Hg2GeTe4 (space group No. 82) (shear strain of +2.25% between the [001] and [100] directions) was studied in PBEsol, where its energy difference ΔE with respect to the unstrained lattice equals 0.917 meV per atom and its τ equals 0.416 GPa.

Y2CoZnC (space group No. 123) was studied in HSE06, where its calculated VBM–CBM gap equals 0.00 eV.

Within PBEsol+DMFT, Fe3Al (space group Fm-3m) (-1% biaxial strain in the (001) plane) is found to have a largest long-lived d-shell local moment in the paramagnetic state of 2.301 Bohr magnetons and a max. instantaneous d moment of 2.601 Bohr magnetons.

WMoSn (space group No. 139) was studied in HSE06, where its formation energy per atom equals 0.03 eV/atom.

YTeF (space group No. 166) was studied in DSH, where its calculated VBM–CBM gap equals 1.37 eV.

NiCuAg3 (space group No. 8) was studied in PBEsol, where its bulk modulus K equals 143 GPa.

Within optB86b-vdW, FeCu2Al4 (space group No. 139) (remark: doubtful: it includes the strain energy of another functional's geometry) is found to have a formation energy per atom of -0.25 eV/atom.

CdBiS2Br (space group No. 12) was studied in r²SCAN, where its average electronic part of the relative permittivity equals 7.383 and its static refractive index n(0) averaged over directions equals 2.717.

CoNiTe2O2 (space group No. 99) (+1.2% (001) biaxial strain) was studied in r²SCAN (remark: doubtful), where its lowest Γ-point phonon frequency excluding acoustic modes (imaginary reported as negative) equals -37.56 cm⁻¹.

PtIr2Cu (space group P4/mmm) was studied in HSE06, where its lowest Γ-point phonon frequency excluding acoustic modes (imaginary reported as negative) equals 94.24 cm⁻¹.

rocksalt magnesium telluride (+1.5% (001) biaxial strain) was studied in PET-OMat-S (machine-learned potential), where its mean atomic volume equals 27.2 Å3/atom. Measurements on unstrained MgTe (P63mc) find a volume of 32.42 Å³/atom (diffraction).

NiAuBi3 (space group No. 11) (shear strain of +4.5% between the [010] and [001] directions) was studied in r²SCAN, where its mean NN distance equals 2.736 Å, its minimum first-shell coordination distance d_min of Ni equals 2.600 Å and its d_max from Ni to its first coordination shell equals 2.861 Å.

Li2TlRhO4 (space group No. 10) was studied in SevenNet-0 (machine-learned potential), where its lowest Γ-point phonon frequency excluding acoustic modes (imaginary reported as negative) equals -151.9 cm⁻¹.

Within r²SCAN, AgIn (space group No. 38) is found to have a mean atomic volume of 22.1 Å3/atom.

Within WC, Rb2SrOsO6 (space group No. 225) (with the lattice vectors of K2SrOsO6) is found to have a calculated VBM–CBM gap of 0.93 eV.

Ga2Al2As3Sb (space group No. 35) (+1% axial strain in the [010] direction) was studied in MACE-MPA-0 (machine-learned potential), where its energy difference ΔE with respect to the unstrained lattice equals 0.590 meV per atom and its stress along the uniaxial loading direction (positive for tension) equals 0.759 GPa.

Rb2AuCuSe2 (space group C2/m) (+1% uniaxial strain along [001]) was studied in LDA, where its energy difference ΔE with respect to the unstrained lattice equals 0.530 meV per atom and its stress along the uniaxial loading direction (positive for tension) equals 0.523 GPa.

In2Al2N3As (space group Pm) was studied in r²SCAN, where its mean atomic volume equals 15.3 Å3/atom.

cubic spinel zinc germanate was studied in PBEsol, where its static εr equals 12.8. In experiments on Zn2GeO4 (R-3), the static permittivity is 7.02 (polycrystal, infrared dispersion analysis).

Within r²SCAN, GeSi2C3 (space group No. 156) is found to have a cell length a of 3.128 Å, a lattice parameter c of 15.37 Å, a D_calc of 4.204 g/cm3 and a mean NN distance of 1.902 Å.

Within r²SCAN, Cu3TaSe2Te2 (space group Cmm2) is found to have a cell length a of 8.148 Å, a b-axis lattice constant of 8.351 Å, a lattice parameter c of 5.800 Å, a D_calc of 6.604 g/cm3 and a mean NN distance of 2.485 Å.

Cd2HgZnTe4 (space group Cm) was studied in M11, where its calculated direct band gap equals 5.336 eV.

Within HSE12, FeRuRhGe (space group No. 216) is found to have a net magnetization of 1.25 Bohr magnetons per atom.

Within PBEsol, Zr2Pd2LiAg (space group No. 38) is found to have a mean atomic volume of 17.2 Å3/atom.

BaRh (space group No. 194) was studied in PBEsol, where its calculated VBM–CBM gap equals 0.00 eV.

Bi2Ir (space group No. 225) was studied in WC+SOC, where its density of states N(E) averaged over approximately EF ± 0.2 eV equals 0.639 states/eV per atom and its average vF equals 6.022 10⁵ m/s.

Within LDA, K4AuCl3 (space group No. 221) is found to have an average electron effective mass of 0.60 m₀.

Within PBEsol, CaAg2La (space group No. 225) is found to have a ρ(300 K) of 24.3 uOhm cm.

HfMoSi2C4 (space group No. 156) ((0001) in-plane biaxial strain of +2%, no out-of-plane cell relaxation) was studied in SevenNet-l3i5 (machine-learned potential), where its lowest Γ-point phonon frequency excluding acoustic modes (imaginary reported as negative) equals 59.96 cm⁻¹.

Cs4H4SeS3 (space group No. 8) was studied in r²SCAN+D3(BJ)-ATM (remark: doubtful), where its harmonic average of the effective mass of holes over crystal directions equals 1.268 m₀.

Within PBEsol, CsZnInBr6 (space group No. 149) is found to have a static εr of 8.0.

Within PBEsol, Mg2ZrIn (space group No. 123) is found to have a formation energy per atom of -0.05 eV/atom.